Q: What does r²SCAN give for GaPV2O8 (space group C2/m)?
A: The largest spin moment on one atom is 0.748 μB.

Task: estimate the r2SCAN+D3(BJ)-ATM+SOC result for Rb2TlKH4 (space group Cmmm).
Answer: theoretical band gap 1.37 eV

Q: What does HSE06 give for LiZnPO4 (space group I-4)?
A: The volume is 12.0 Å³ per atom.
In the lab, LiZnPO4 (Cc) shows a volume of 12.02 Å³/atom (diffraction).

Q: What does PBEsol give for B5N2P2As (space group R3m)?
A: The formation energy is -0.15 eV per atom.

Q: What does HSE06 give for MgYIr2Ga2 (space group P-3m1)?
A: The theoretical band gap is 0.00 eV.

Task: estimate the PBEsol result for scheelite-type SrMoO4 (space group I41/a) (-0.75% equibiaxial strain in (001)).
Answer: lowest optical phonon at the zone centre (negative if imaginary) 87.71 cm⁻¹, mean electronic relative permittivity 3.765, long-wavelength refractive index (mean over directions) 1.940 and birefringence (extraordinary less ordinary index) 0.011
In the lab, unstrained SrMoO4 (scheelite, I41/a) shows a refractive index of 1.94 (single crystal).

Q: What does PBEsol give for PtNiGe (space group P4/nmm)?
A: The bulk modulus is 210 GPa.

Q: What does DD-r2SCANH give for CaCl2-type PtO2 (-1.5% [001] uniaxial strain)?
A: The theoretical smallest direct gap is 1.497 eV.

Q: What does vdW-DF3-opt1 give for In4AlAs4Sb (space group R3m)?
A: The theoretical band gap is 0.00 eV.

Q: What does r2SCAN+SOC give for VMoSi3Ge (space group Cm) ((100) in-plane biaxial strain of +4.5%, no out-of-plane cell relaxation)?
A: The theoretical band gap is 0.00 eV.

Q: What does r²SCAN give for Sc6Al2CN (space group Fm-3m) (+1.2% [111] uniaxial strain)?
A: The resistivity at 300 K is 22.3 μΩ cm.

Task: estimate the HSE06 result for AuGaTe2 (space group I-42d).
Answer: formation energy -0.33 eV per atom

Q: What does LDA give for TiTaRuAl (space group Pmmm) (remark: doubtful: it relaxed to a cell whose proportions differ from the given one's by over 8%)?
A: The formation energy is -0.37 eV per atom.

Q: What does PBEsol give for orthorhombic PdSi (-1% equibiaxial strain in (001))?
A: The lowest optical phonon at the zone centre (negative if imaginary) is 98.55 cm⁻¹.

Q: What does GFN1-xTB (tight binding) give for Al3P2As (space group P3m1) (+1.5% equibiaxial strain in (0001))?
A: The volume is 21.9 Å³ per atom.

Q: What does HSE06+D3(BJ) give for ZrTiTe4 (space group C2/m)?
A: The theoretical band gap is 0.00 eV.

Task: estimate the rigid-ion Morse (force field) result for Zn2Ge3O8 (space group C2/m).
Answer: shear modulus (Hill average) 62.40 GPa, Young's modulus (Hill average) 166.2 GPa, Poisson's ratio (Hill average) 0.332, longitudinal speed of sound in a polycrystal 6.506 km/s, transverse speed of sound in a polycrystal 3.264 km/s and elastic Debye temperature 499.4 K

Task: estimate the PBEsol result for YSc5WO12 (space group P1).
Answer: transverse speed of sound in a polycrystal 3.898 km/s and elastic Debye temperature 573.5 K

Q: What does HSE06 give for Ir2PdZn3 (space group Cmmm)?
A: The theoretical band gap is 0.00 eV.

Q: What does PBEsol give for Ga7P3As3Sb (space group R3m)?
A: The volume is 22.3 Å³ per atom.

Task: estimate the MS-B86bl result for ScCo3Al4 (space group Im-3m).
Answer: formation energy -0.19 eV per atom

Q: What does SevenNet-0 (machine-learned potential) give for Hf3ZrPd6Ag2 (space group I4mm)?
A: The shear modulus (Hill average) is 27.42 GPa, the Young's modulus (Hill average) is 77.48 GPa, the highest zone-centre vibration of the computed cell is 179.6 cm⁻¹, the energy of mixing from Hf2Pd3Ag and Zr2Pd3Ag in the P4mm structure is -4.327 meV/atom, the Poisson's ratio (Hill average) is 0.413 and the longitudinal speed of sound in a polycrystal is 3.989 km/s.

Task: estimate the HSE06 result for tetragonal VIr.
Answer: volume 13.4 Å³ per atom
Measurements on it find a volume of 14.00 Å³/atom (diffraction).

Q: What does PBEsol give for AuCu2Zn (space group P4/mmm)?
A: The elastic Debye temperature is 273.5 K.